cotunnite-type calcium dihydride, (0 1 0) slab, 5.4 Å slab by DFT (PBEsol) => electron affinity χ 1.25 eV
Al5GaSe6, sheet by PBE0@PBE (remark: doubtful) => electron affinity χ 3.09 eV
TiPt$_2$S$_2$Se$_4$, 2D slab by revPBE (remark: doubtful) => electron affinity χ 4.79 eV
SnSiO$_4$ in Cmmm, (0 1 0) slab, 16.1 Å slab by PW91 => electron affinity χ 5.68 eV
hafnium(IV) silicate (HfSiO$_4$) in Pmn2$_1$, (1 0 0) slab, 6.0 Å slab by DFT (PBEsol) => electron affinity χ 3.19 eV
dicadmium stannate (Cd$_2$SnO$_4$), (010)-oriented film, thickness of about 10 Å, with substitution of the outermost Cd by Mg by DFT (PBE) => electron affinity χ 5.29 eV
BiSb$_3$Se$_3$Te$_3$, 2D slab by DFT (PBEsol) (remark: doubtful) => electron affinity χ 4.75 eV
zincblende indium monophosphide in F$\bar{4}$3m, (1 1 0) slab, 16.9 Å slab by PBE0@PBE => electron affinity χ 3.78 eV [expt.: electron affinity 4.4 eV ((110) face, derived from the photoelectric threshold)]